Computed values

Crystal	Symmetry	Case	experiment	Theory	Remark	Result
WRh4	I4/m	-	-	vdW-DF-C09	-	density of states within about 0.2 eV of the Fermi energy 1.198 states/eV per atom
YPd₅Al₄	P4/mmm, #123	-	-	rev-vdW-DF2	doubtful	density of states within about 0.2 eV of the Fermi energy 0.398 states/eV per atom
Ba2Mn3Sb2O2	I4/mmm	-	ordered moment 3.62 μB (for Mn, the larger of the two Mn sites' moments, at 6 K, by neutron diffraction, on a single crystal)	WC	-	density of states within about 0.2 eV of the Fermi energy 0.542 states/eV per atom; spin polarization near the Fermi level 5.03 %; largest local spin magnetic moment μ_spin 3.805 μ_B
Nb₅Mo₃	P4/mmm, #123	-	-	DFT (LDA)	-	density of states within about 0.2 eV of the Fermi energy 0.823 states/eV per atom
SrNiPb₂	Cmcm, #63	-	-	vdW-DF-cx	-	density of states within about 0.2 eV of the Fermi energy 0.612 states/eV per atom
Ru2Al3	I4/mmm	at 5 GPa	-	DFT (LDA)	-	density of states within about 0.2 eV of the Fermi energy 0.260 states/eV per atom
Hf3AuN	Pm-3m	+1% biaxial strain in the (110) plane	-	DFT-PBEsol	-	density of states within about 0.2 eV of the Fermi energy 0.535 states/eV per atom; E_strain 3.013 meV per atom; mean biaxial stress (tension positive) 3.061 GPa
U₂Ni₂In	P4/mbm, #127	(001)-plane biaxial strain: +0.8%	-	DFT (LDA)	-	density of states within about 0.2 eV of the Fermi energy 2.360 states/eV per atom; spin polarization near the Fermi level 69.08 %; largest local spin magnetic moment μ_spin 0.895 μ_B
HfPd	P4/nmm, #129	(110)-plane biaxial strain: +3%	-	DFT-PBEsol	-	density of states within about 0.2 eV of the Fermi energy 0.911 states/eV per atom; average Fermi velocity 2.437 10⁵ m/s; E_strain 26.09 meV per atom; mean biaxial stress (tension positive) 7.669 GPa
BaLi₂Pd	Cmcm, #63	-	-	DFT (LDA)	-	density of states within about 0.2 eV of the Fermi energy 0.482 states/eV per atom
A15 Nb3Sn	Pm-3n	-	-	LAK	-	density of states within about 0.2 eV of the Fermi energy 1.380 states/eV per atom
Hg₂Sn₂STe₃	Pmmm, #47	lattice parameters set to Pb₂Sn₂STe₃ values	-	rSCAN	-	density of states within about 0.2 eV of the Fermi energy 0.376 states/eV per atom
NbSiC₂	R3m, #160	lattice parameters set to TiSiC₂ values	-	vdW-DF-cx	-	density of states within about 0.2 eV of the Fermi energy 0.430 states/eV per atom; average Fermi velocity 3.539 10⁵ m/s
Pt₂NiSi₃	R3m, #160	(11-20) biaxial strain, ε∥ = -3%, ε⊥ = 0	-	DFT (LDA)	-	density of states within about 0.2 eV of the Fermi energy 0.382 states/eV per atom
Co8NiIr	P3m1	-	-	DFT-PBEsol	-	density of states within about 0.2 eV of the Fermi energy 0.968 states/eV per atom; spin polarization near the Fermi level -40.28 %; largest local spin magnetic moment μ_spin 1.666 μ_B
LaPdIn2Si	I4mm	+5.4% shear strain between [001] and [100]	-	DFT-PBEsol	-	density of states within about 0.2 eV of the Fermi energy 0.298 states/eV per atom; E_strain 9.013 meV per atom; τ 2.450 GPa
AgCu₅P	P4/mmm, #123	(100) biaxial strain, ε∥ = +2.4%, ε⊥ = 0	-	DFT (LDA)	-	density of states within about 0.2 eV of the Fermi energy 0.339 states/eV per atom
Hf3Sn	Pm-3m	-	-	OFR2	-	density of states within about 0.2 eV of the Fermi energy 0.915 states/eV per atom; average Fermi velocity 3.227 10⁵ m/s
ScCu₅Au₄	C2/m, #12	-	-	DFT-r2SCAN	-	density of states within about 0.2 eV of the Fermi energy 0.329 states/eV per atom
Mg2IrZnO6	R3	-	-	DFT-PBEsol	-	density of states within about 0.2 eV of the Fermi energy 0.700 states/eV per atom
Ti₂CuAl₂	R3m, #160	ε_[0001] = +1%, uniaxial	-	DFT-r2SCAN	-	density of states within about 0.2 eV of the Fermi energy 0.698 states/eV per atom; E_strain 1.223 meV per atom; uniaxial stress (tension positive) 2.338 GPa
KPrS₂	R-3m, #166	(0001)-plane biaxial strain: +1.6%	-	vdW-DF2	doubtful: the cells may be in different spin or electronic states, so their differences needn't come from the stated change	density of states within about 0.2 eV of the Fermi energy 1.109 states/eV per atom; average Fermi velocity 0.668 10⁵ m/s
Ba₂In	P-62m, #189	-	-	DFT-HSE06	doubtful	density of states within about 0.2 eV of the Fermi energy 0.954 states/eV per atom
RhPt₂Cu₄Ni	I4/mmm, #139	(001)-plane biaxial strain: -0.5%	-	MN15-L	-	density of states within about 0.2 eV of the Fermi energy 1.197 states/eV per atom
TiVIr6	P-6m2	-	-	DFT (LDA)	-	density of states within about 0.2 eV of the Fermi energy 0.596 states/eV per atom
ThSi2-type YSi2	I41/amd	-	-	GAM	-	density of states within about 0.2 eV of the Fermi energy 0.415 states/eV per atom
MgZrCo₂	Fm-3m, #225	-	-	optB88-vdW	-	density of states within about 0.2 eV of the Fermi energy 0.432 states/eV per atom; average Fermi velocity 3.421 10⁵ m/s
Cu₂InSn	Pmmn, #59	orthorhombic Pmmn starting cell	-	DFT (LDA)	-	density of states within about 0.2 eV of the Fermi energy 0.347 states/eV per atom
Pd2CuGa	P4/mmm	+1.6% biaxial strain in the (001) plane	-	PBEsol+SOC	-	density of states within about 0.2 eV of the Fermi energy 0.204 states/eV per atom; average Fermi velocity 6.305 10⁵ m/s
Ag5Cu3	I4mm	-2% uniaxial strain along [100]	-	DFT-HSE06	-	density of states within about 0.2 eV of the Fermi energy 0.217 states/eV per atom; E_strain 1.632 meV per atom; uniaxial stress (tension positive) -1.058 GPa
Zr₅Ir₄Co	P4/mmm, #123	-	-	TASK	-	density of states within about 0.2 eV of the Fermi energy 0.686 states/eV per atom; spin polarization near the Fermi level 0.37 %; largest local spin magnetic moment μ_spin 1.506 μ_B
Sr₆IrO	P-31m, #162	ε_[0001] = +1.6%, uniaxial	-	DFT-r2SCAN	-	density of states within about 0.2 eV of the Fermi energy 0.634 states/eV per atom; E_strain 1.960 meV per atom; uniaxial stress (tension positive) 0.943 GPa